DFT results

Y3As2Bi [P-3m1], -1.6% (0001) biaxial strain; r2SCAN+D3(BJ)-ATM; volume per atom 26 Å^3/atom
GaAl2PO7 [Cm]; BEEF-vdW; bulk elastic modulus 161 GPa
BaSiP2O8 [C2/m], uniaxial strain ε = -3% along [010]; B3LYP; calculated direct gap E_g,dir 7.694 eV
AlZn3Cu4 [I4/mmm]; HSE06 hybrid DFT; elastic stiffness constant C33 129.2 GPa; elastic stiffness constant C44 98.86 GPa; ν_VRH 0.314; longitudinal sound velocity v_l (polycrystalline) 4.849 km s⁻¹; shear sound speed (polycrystalline) 2.525 km s⁻¹; Debye temperature from elastic constants 357.4 K
LiRuO3 [Pmmm]; DFT (PBEsol); volume per atom 11 Å^3/atom
GaAgMg2Se4 [I-42m]; r2SCAN meta-GGA; average electron effective mass 0.17 m₀
PdNiPt8 [P4/m], +1.6% (001) biaxial strain; CHGNet 0.3.0 (machine-learned potential); min. optical phonon freq. at Γ (imag. as negative) 53.13 1/cm
CuNbB [P-62m]; MACE-MPA-0 (machine-learned potential); elastic stiffness constant C44 145.2 GPa; ν_VRH 0.314; longitudinal sound velocity v_l (polycrystalline) 6.434 km s⁻¹; shear sound speed (polycrystalline) 3.351 km s⁻¹; Debye temperature from elastic constants 495.7 K
AgBaO2 [C2/m], in the unit cell of SrAgO2; DFT (PBEsol); ⟨d_NN⟩ 2.127 Å; mean distance d_avg of the 6 nearest atoms from the Ba site 2.547 Å
Co2Ca2BSi [Immm], (100) plane strained biaxially by -3%, remaining dimensions unchanged; r2SCAN meta-GGA; density of states N(E) averaged over approximately E_F ± 0.2 eV 0.436 states/eV per atom; total energy per atom referenced to zero strain 21.83 meV atom⁻¹; ⟨σ_∥⟩ (tension positive) -7.112 GPa
TiB [Pnma]; r2SCAN meta-GGA; calculated density 4.599 g/cm^3; ⟨d_NN⟩ 2.080 Å; unit-cell edge length a 6.104 Å; lattice parameter b 3.047 Å; unit-cell parameter c 4.556 Å; mean distance d_avg of the 7 nearest atoms from the Ti site 2.383 Å; vs measured: density 4.5 g/cm³, a = 6.14, b = 3.06, c = 4.57 Å (polycrystal, Debye-Scherrer X-ray powder diffraction, on the paper's own axes)
AgCuZn2 [P63/mmc], on the lattice of MgCuZn2; DFT-LDA; calculated E_gap 0.0 eV
NbTaTi2Ge4As4 [I4mm]; DFT (PBEsol); bulk elastic modulus 141 GPa
Hf6TeSe3 [Amm2]; rVV10; volume per atom 23 Å^3/atom
Ni2AuIn2 [P3m1]; r2SCAN meta-GGA; c-axis resistivity scaling figure of merit (ρ_0λ) 17.36 10⁻¹⁶ Ω m²
TiAgCu4 [F-43m]; TM (remark: doubtful: it includes the strain energy of another functional's geometry); E_f 0.0 eV per atom